DFT results

1. Ba2InP2 [Cmc21], +0.5% biaxial strain in the (001) plane: DFT (r2SCAN) energy relative to the unstrained structure 0.254 meV/atom, direction-averaged in-plane stress σ_ip (positive for tension) 0.293 GPa
2. C8H12O4 [P-1], at 4 GPa: PET-OMat-S+D3(BJ) (machine-learned potential) average volume per atom 6.9 A^3/atom; vs experiment: C8H12O4 (P-1) at ambient pressure: volume 8.54 Å³/atom (298 K, diffraction)